Computed values

When AgCuBa₂Sb₂ in P-6m2, no. 187 (-1% uniaxial strain along [11-20]) is calculated with PET-MAD-S 1.6 (machine-learned potential), the energy relative to the unstrained cell is 0.742 meV/atom and the uniaxial stress, positive in tension is -0.805 GPa.
When Sn₂CoCu₄S₇ in C2, no. 5 is calculated with optB86b-vdW (remark: not the ground state; doubtful: it includes the strain energy of another functional's geometry), the formation energy is -0.41 eV per atom.
We ran GGA-PBEsol on AlAg₂PbSe₄ in I222, no. 23 and found that its volume is 23.5 Å³ per atom.
When Al₄CuMn₃ in Pmmm, no. 47 (+2.4% biaxial strain in the (001) plane) is calculated with SevenNet-l3i5 (machine-learned potential), the energy relative to the unstrained cell is 10.55 meV/atom and the mean in-plane stress, positive in tension is 5.186 GPa.
We ran r²SCAN on Al₂NiSc in Cmcm, no. 63 (+3.6% uniaxial strain along [100]) and found that its volume is 16.0 Å³ per atom.
When In3Al2GaN5Sb in Cm is calculated with PET-OMat-S (machine-learned potential), the volume is 16.6 Å³ per atom.
We ran GFN1-xTB (tight binding) on Ga₂In₅N₇ in R3m, no. 160 and found that its shear modulus (Hill average) is 34.05 GPa, its Young's modulus (Hill average) is 89.74 GPa, its elastic constant C11 is 128.1 GPa, its elastic constant C12 is 58.15 GPa, its elastic constant C13 is 55.41 GPa and its elastic constant C33 is 144.9 GPa.
When Ga₂BN₃ in Imm2, no. 44 (at 10 GPa) is calculated with HSE06, the calculated band gap is 4.26 eV.
When NbPbAs in P4/nmm is calculated with vdW-DF3-opt1, the density of states within about 0.2 eV of the Fermi level is 0.516 states/eV per atom.
When Ni₂Pt₃Fe₂ in Cm, no. 8 (-1% biaxial strain in the (010) plane) is calculated with r²SCAN, the density of states within about 0.2 eV of the Fermi level is 0.777 states/eV per atom, the spin polarisation near the Fermi level is -57.68 % and the largest spin moment on one atom is 3.156 μB.
In the lab, unstrained Cu2BaO2 (I41/amd) shows a volume of 16.48 Å³/atom (diffraction). When Cu₂BaO₂ in I4₁/amd, no. 141 (+2% biaxial strain in the (001) plane) is calculated with r²SCAN, the volume is 16.9 Å³ per atom.
When Mg₃GeO in Pm-3m, no. 221 is calculated with GGA-PBEsol, the lowest optical phonon at the zone centre (negative if imaginary) is 155.6 cm⁻¹.